DFT results

Crystal; Space group; System; Theory; Remark; Result; measured
CuFeRh2F12; P-1; -; HSEsol; doubtful: the gap is so narrow that the bands may be crossed or inverted; calculated bandgap energy 0.13 eV; -
ZnTe (zinc telluride); P6_422; -; HSE06@PBE; -; calculated bandgap energy 1.28 eV; ZnTe (F-43m): band gap = 2.3 eV (300 K)
PbZr3O4F6; Fm-3m; +1.5% biaxial strain in the (001) plane, other dimensions held; GGA-PBEsol; -; mean in-plane stress σ_∥ (positive = tensile) 5.324 GPa; -
Cu6Sn5; C2/c; +2% biaxial strain in the (001) plane; GGA-PBEsol; -; "maximum distance from Sn to its first-shell neighbors 2.858 Å; out-of-plane strain normal to (001) -1.792 %"; -
SrAl2TiO6; I-42m; -; HSE; -; calculated bandgap energy 2.87 eV; -
NbS2 (niobium disulfide); R-3m; -; rev-vdW-DF2; -; "in-plane ρλ product 9.773 10⁻¹⁶ Ω m²; product of resistivity and electron mean free path along the c direction 60.72 10⁻¹⁶ Ω m²"; -
KGaGeO4; P6_3; -; DFT-LDA; -; electron effective mass m* 0.39 mₑ; -
alpha-germanium telluride; R3m; -1.6% biaxial strain in the (0001) plane; GGA-PBEsol; -; "unit-cell edge length a 4.096 Å; unit-cell edge length c 10.64 Å; theoretical density 6.450 g/cc; mean distance to the closest neighbouring atom 2.807 Å; shortest Ge–neighbor distance in the first coordination shell 2.807 Å; maximum distance from Ge to its first-shell neighbors 3.121 Å"; unstrained GeTe (R3m): a = 4.16, c = 10.677 Å (powder XRD), density = 6.17 g/cm³ (single crystal, 298 K)
YCuTe2; P3m1; +2.4% biaxial strain in the (10-10) plane; GGA-PBEsol; -; "unit-cell edge length c 6.944 Å; theoretical density 6.086 g/cc; mean distance to the closest neighbouring atom 2.694 Å; shortest Cu–neighbor distance in the first coordination shell 2.572 Å; maximum distance from Cu to its first-shell neighbors 2.622 Å; out-of-plane strain normal to (10-10) -1.973 %"; -
cubic CaVO3; -; at 6 GPa; GGA-PBE; -; volume per atom 10.7 Å³ per atom; -
beta-iron monoboride; Pnma; -1.2% biaxial strain in the (001) plane; SevenNet-l3i5 (machine-learned potential); -; "strain energy per atom 2.598 meV/atom; mean in-plane stress σ_∥ (positive = tensile) -4.354 GPa"; -
InBN2; P-62m; -; HSE06@PBE; -; calculated bandgap energy 2.28 eV; -
CdZn2S3; P3m1; +0.8% biaxial strain in the (0001) plane; GGA-PBE; -; hole effective mass m_h* harmonically averaged over directions 0.470 mₑ; -
TiSiO4; P2; -1.5% uniaxial strain along [001]; SevenNet-l3i5 (machine-learned potential); -; lowest Γ-point phonon frequency excluding acoustic modes (imaginary reported as negative) 13.71 cm^-1; -
Y4AlN5; I4/mmm; on the lattice of Sc4AlN5; GGA-PBEsol; without LO-TO splitting; highest-frequency Γ mode without LO–TO splitting 917 cm^-1; -
Li5HfP3; C2/c; -; GGA-PBE; -; volume per atom 17.8 Å³ per atom; -